- ScCrV2O6 in #146, start: r²SCAN: DFT (r2SCAN) starting DFT (r2SCAN) gap for G0W0 0.67 eV
- ScAl2SbTe6 in Pm: r2SCAN+D3 formation energy -0.62 eV per atom
- CaGeN2 in #33: r²SCAN calculated density 4.31 g cm⁻³, decomposition energy (negative if stable) 9 meV atom⁻¹, cohesive energy (E_coh) 4.68 eV per atom
- K2CoTe2 in #72: r2SCAN+rVV10 formation energy -0.79 eV per atom
- CoIrO4 in #113: GGA-PBE calculated density 8.83 g cm⁻³, decomposition energy (negative if stable) -29 meV atom⁻¹, cohesive energy (E_coh) 5.03 eV per atom, D(E_F) 0.62 per eV per atom
- manganosite (MnO): PBE+U cell volume per atom 11.5 Å³ per atom [experiment: volume = 10.97 Å³/atom (diffraction)]
- BeSO4 in #7: HSE calculated smallest direct gap 9.10 eV
- BiMg2VO6 in #63: r2SCAN+rVV10 cell volume per atom 13.1 Å³ per atom
- HgMn(SCN)4 in #82: r²SCAN cell volume per atom 20.4 Å³ per atom
- Hf3Te4S2 in #156: r2SCAN+rVV10 calculated density 7.34 g cm⁻³, decomposition energy (negative if stable) 23 meV atom⁻¹, cohesive energy (E_coh) 5.26 eV per atom, D(E_F) 0.11 per eV per atom
- Rb2KFeF5 in #129: r2SCAN+U calculated density 3.67 g cm⁻³, decomposition energy (negative if stable) 15 meV atom⁻¹
- Rb2Hg3Te4 in #72: r2SCAN+rVV10 formation energy -0.58 eV per atom
- KBi2CdO6 in #2: HSE calculated VBM–CBM gap 1.66 eV
- TeI2 in #164: r2SCAN+rVV10 formation energy -0.06 eV per atom
- ZrTeO4 in #13: HSE calculated VBM–CBM gap 3.70 eV
- NaTiSe2 in R-3m: r²SCAN calculated density 4.48 g cm⁻³, decomposition energy (negative if stable) -35 meV atom⁻¹, cohesive energy (E_coh) 4.10 eV per atom, D(E_F) 0.29 per eV per atom